Compound & Symmetry & System & Theory & Remark & Result & lab value \\
\hline
rutile WO2 & P42/mnm & (100) surface, 12.5 Å film & PBE & - & mean distance to the nearest neighbour 1.946 Å; distance between the film's outermost nuclei 12.57 Å; shortest distance between two atoms 1.874 Å & - \\
TaWS3Te & P3m1 & neutral S interstitial, 24-atom cell, from the pure elements & PET-OMat-S (machine-learned potential) & doubtful: it includes the strain energy of another functional's geometry & defect formation energy 3.36 eV & - \\
Cu$_{5}$AuSn$_{2}$ & Amm2, no. 38 & neutral gold vacancy, 32-atom supercell & r2SCAN & - & mean outward shift of the defect site's first shell of neighbours -0.090 Å; largest shift of a host atom 0.237 Å & - \\
ordered Ta$_{0.6}$Nb$_{0.4}$C & C2/m, no. 12 & - & r2SCAN & - & density of states within about 0.4 eV of the Fermi level 0.325 states/eV per atom & - \\
ordered Hf$_{0.5}$Zr$_{0.5}$N & P4/mmm, no. 123 & tungsten dopant on a zirconium site, biaxial ε$_{∥}$ = -0.8% on (001), doping level 1/8 & PET-OMat-S (machine-learned potential) & - & substitution energy 3.58 eV & - \\
rutile-type ZrO$_{2}$ & - & hafnium dopant on a zirconium site, substituted fraction x = 1/8 & r2SCAN+D3(BJ)-ATM & - & calculated widest gap near the Fermi level 4.183 eV; calculated gap between filled and empty levels 4.183 eV & undoped ZrO2 (phase not stated): band gap 5.83 eV \\
BaSrHfTiO$_{6}$ & I$\bar{4}$, no. 82 & - & SevenNet-0 (machine-learned potential) & - & volume 13.6 Å³ per atom & - \\
Zn$_{4}$Se$_{2}$TeS & I$\bar{4}$2m, no. 121 & - & PET-OMAD-S (machine-learned potential) & - & volume 22.8 Å³ per atom & - \\
B$_{4}$SbP$_{3}$ & P$\bar{4}$3m, no. 215 & - & PET-OMat-S+D3(BJ) (machine-learned potential) & - & volume 12.8 Å³ per atom & - \\
chalcopyrite MgSiAs$_{2}$ (110) surface & I$\bar{4}$2d, no. 122 & 10.5 Å thin film & HSE06@PBE & - & calculated band gap 1.57 eV & bulk MgSiAs2 (I-42d): optical gap 1.83 eV (at an unstated temperature) \\
GaAl$_{3}$PAs$_{3}$ & Pm, no. 6 & - & PBEsol & - & calculated widest gap near the Fermi level 1.236 eV; calculated gap between filled and empty levels 1.236 eV & - \\
ordered SnS$_{1.5}$Se$_{0.5}$ & Pm, no. 6 & - & LDA & doubtful & hole mass (harmonic mean over directions) 0.710 m_e & - \\